Calculated properties

MnFeAl2 in P4/mmm by hybrid DFT (HSE06) (remark: doubtful: it relaxed to a cell whose proportions differ from the given one's by over 8%) -> calculated band gap 0.00 eV
Ra2YMoO6 in Fm-3m, +1.5% biaxial strain in the (001) plane by GAM -> volume 16.1 A^3/atom
BaSnO3 in R-3 by r2SCAN+D3(BJ)-ATM -> volume 16.1 A^3/atom; vs expt.: BaSnO3 (Pm-3m): volume = 13.87 Å³/atom (diffraction)
BaCaZnAs2 in Cmc2_1 by DFT (r2SCAN) (remark: without LO-TO splitting) -> top zone-centre optical mode 249 1/cm